[PBE+D3(BJ)] AuTlCl4 (C2/m) (remark: doubtful): electronic density of states near the Fermi level (within about 0.2 eV) = 0.369 states/eV per atom
[r2SCAN+rVV10] Au (Im-3m): atomic volume = 17.5 Å³/atom; vs experiment: Au (Fm-3m): volume = 16.88 Å³/atom (293 K, diffraction)
[PBE] B2 CoAl (Pm-3m): atomic volume = 11.7 Å³/atom
[SevenNet-l3i5 (machine-learned potential)] SrCaCu2Se4 (P4/mmm): formation energy = -0.94 eV per atom
[LDA] HfZrTi2Ge2Si6 (C2): electronic density of states near the Fermi level (within about 0.4 eV) = 0.365 states/eV per atom
[rigid-ion Morse (force field)] ScZnAlO4 (R3m), +1% biaxial strain in the (0001) plane: atomic volume = 10.8 Å³/atom
[PET-OMat-S+D3(BJ) (machine-learned potential)] Al3As2Sb (P3m1): formation energy = -0.26 eV per atom
[LDA] Co3NiSiPb (P3m1) (remark: doubtful: it includes the strain energy of another functional's geometry): formation energy = 0.00 eV per atom